Calculated properties

1. Be2Ni (Fd-3m, No. 227): r2SCAN meta-GGA B_0 171 GPa
2. K2MnF6 (potassium hexafluoromanganate) (P-3m1, No. 164): HSE06 hybrid DFT computed lowest direct bandgap 5.67 eV
3. LiAlS2 (Ibam): GGA-PBE calculated density 1.74 g/cm³, formation energy with respect to competing phases 95 meV/atom, E_coh per atom 3.99 eV per atom
4. CmPt (Pm-3m, No. 221): r2SCAN meta-GGA (remark: the magnetic order is undecided) largest atomic magnetic moment 6.86 Bohr magnetons, spontaneous magnetization 0.00 T, absolute spin polarisation at the Fermi level 0.0 %, energy change from FM to the most stable non-FM ordering -3 meV per magnetic atom
5. CuTiZrAs (P4/nmm, No. 129): r2SCAN meta-GGA E_f -0.57 eV per atom
6. SnSc2F8 (P4/nmm, No. 129): r2SCAN+rVV10 B_0 27 GPa
7. Tl2SBr6 (Fm-3m): r2SCAN+rVV10 total magnetic moment per atom 0.00 μ_B/atom
8. CsCuCl3 (P6122): r2SCAN meta-GGA total magnetic moment per atom 0.00 μ_B/atom
9. MnCoNa2O4 (Imma, No. 74): the learned potential PET-OMATPES, at its own relaxed structure and not DFT's MLIP-relaxed volume 9.85 Å3/atom, formation energy from a machine learning potential at its own optimized geometries -1.772 eV per atom, ML-potential decomposition energy (negative if stable, all structures relaxed with the same potential) 61 meV/atom
10. rammelsbergite (NiAs2) (Pnnm): GGA-PBE mean atomic volume 16.7 Å3/atom [lab value: volume = 16.29 Å³/atom (diffraction)]
11. Sr2CaO3 (C2/c): r2SCAN meta-GGA mean atomic volume 16.0 Å3/atom
12. Co4HfCeB4 (P4/mmm, No. 123): r2SCAN meta-GGA largest atomic magnetic moment 0.54 Bohr magnetons, spontaneous magnetization 0.08 T, absolute spin polarisation at the Fermi level 20 %, energy change from FM to the most stable non-FM ordering 15 meV per magnetic atom
13. BaCdAsF (P4/nmm): r2SCAN meta-GGA total magnetic moment per atom 0.00 μ_B/atom
14. Ti3Zr2BSb3 (P63/mcm, No. 193): r2SCAN+rVV10 computed E_g 0.00 eV
15. Fe2Ba3PoO5 (P4/mmm, No. 123): r2SCAN meta-GGA E_f -2.22 eV per atom
16. PtSr2 (Pca21, No. 29): GGA-PBE total magnetic moment per atom 0.00 μ_B/atom
17. Ti4Sb2N (I4/mmm): r2SCAN meta-GGA largest atomic magnetic moment 0.64 Bohr magnetons, spontaneous magnetization 0.00 T, absolute spin polarisation at the Fermi level 0.0 %, energy change from FM to the most stable non-FM ordering -23 meV per magnetic atom
18. ZrLaO2N (Pnma, No. 62): HSE06 hybrid DFT computed lowest direct bandgap 2.84 eV [lab value: band gap = 2.8 eV]
19. Li3AsF6 (P-1, No. 2): r2SCAN meta-GGA calculated density 3.07 g/cm³, E_coh per atom 4.05 eV per atom
20. Os3Ni4Ta5 (P4/mmm, No. 123): r2SCAN meta-GGA total magnetic moment per atom 0.00 μ_B/atom
21. CaIn2S4 (calcium indium sulfide) (P-3m1, No. 164): r2SCAN+rVV10 calculated density 3.70 g/cm³, formation energy with respect to competing phases 50 meV/atom, E_coh per atom 4.04 eV per atom [lab value: CaIn2S4 (spinel, Fd-3m): density = 4.1 g/cm³]
22. inverse spinel VCo2O4 (Imma, No. 74): r2SCAN meta-GGA mean atomic volume 10.3 Å3/atom
23. LiClO4 (lithium perchlorate) (Pnma, No. 62): HSE06 hybrid DFT mean atomic volume 12.3 Å3/atom [lab value: volume = 12.05 Å³/atom (diffraction)]
24. Cr3CaO4 (Pm-3n, No. 223): GGA-PBE E_f -1.88 eV per atom